Calculated properties

Q: What does r2SCAN give for BaAgAs (P63/mmc)?
A: The total magnetic moment per atom is 0.00 μ_B/atom.

Task: estimate the r²SCAN+U result for Cr8Hf7MoF48 (I4/mmm) (remark: the magnetic order is undecided).
Answer: max. atomic moment 3.16 μB, magnetization 0.03 T, abs(P(E<sub>F</sub>)) 12 % and energy change from FM to the most stable non-FM ordering -10 meV per magnetic atom

Task: estimate the r²SCAN+U+rVV10 result for Ca4MgFe8O17 (P1) (remark: the magnetic order is undecided).
Answer: total magnetic moment per atom 0.33 μ_B/atom

Task: estimate the r2SCAN result for MgIn2N2 (R-3m).
Answer: ΔE<sub>f</sub> -0.35 eV per atom

Q: What does r2SCAN give for Ba(OH)2·3H2O (Pnma)?
A: The ρ is 2.95 g/cm³, the formation energy ΔE<sub>cp</sub> relative to the most competing phases is -11 meV/atom and the cohesive energy of the solid is 3.88 eV per atom.

Experimentally, MgTe (P63mc) has a volume of 32.42 Å³/atom (diffraction).
Q: What does r²SCAN+rVV10 give for zincblende magnesium telluride?
A: The atomic volume is 33.5 Å³ per atom.

Q: What does r2SCAN give for calcium hafnium oxide (Ca<sub>6</sub>HfO<sub>8</sub>) (Fm-3m)?
A: The frequency of the most intense Raman mode above 50 cm⁻¹ is 341 cm^-1, the Raman scattering efficiency of the strongest peak above 50 cm⁻¹ is 16.9 10⁻⁹ per cm and steradian, the total Raman efficiency S<sub>tot</sub> for shifts above 50 cm⁻¹ without LO lines is 32.4 10⁻⁹ per cm and steradian, the fraction of the total integrated Raman intensity in the strongest peak is 52 % and the highest zone-centre vibrational wavenumber excluding the longitudinal-optical (LO) shift is 617 cm^-1.

Q: What does r2SCAN give for barium magnesium ruthenium oxide (Ba<sub>3</sub>MgRu<sub>2</sub>O<sub>9</sub>) (P6<sub>3</sub>/mmc)?
A: The max. atomic moment is 1.40 μB, the magnetization is 0.00 T and the energy change from FM to the most stable non-FM ordering is -94 meV per magnetic atom.

Q: What does OFR2 give for NiCu2Zn (P4/mmm)?
A: The ρ is 9.19 g/cm³ and the DOS at E<sub>F</sub> is 0.25 per eV per atom.

Q: What does r2SCAN give for the (001) surface of BaZnB2O5 (C2) (remark: may be polar)?
A: The surface energy γ is 1.43 J m-2.

Task: estimate the DD-r²SCANH with spin-orbit coupling result for ZnGaAsS (R3m).
Answer: DD-r2SCANH minimum direct gap minus fundamental gap 0.00 eV

Q: What does r2SCAN give for a Va<sub>N</sub><sup>×</sup> center in lithium hafnium nitride (LiHf<sub>3</sub>N<sub>4</sub>) (Pm-3m) (N-rich)?
A: The formation energy E<sub>f</sub> is 3.14 eV.

Q: What does r2SCAN give for a (011)-oriented surface of zirconium copper silicide (Zr<sub>3</sub>Cu<sub>4</sub>Si<sub>4</sub>) (Immm)?
A: The surface energy γ is 1.75 J m-2.

Q: What does HSE06 give for Sr<sub>3</sub>Ge<sub>2</sub>B<sub>6</sub>O<sub>16</sub> (P-1)?
A: The theoretical bandgap is 6.61 eV.

Task: estimate the HSE06 result for PrHI<sub>2</sub> (R3m) (remark: 4f levels left out).
Answer: theoretical bandgap 3.77 eV

Q: What does r2SCAN give for LaDyO3 (Pnma)?
A: The shear elastic modulus is 67 GPa and the Young's modulus is 174 GPa.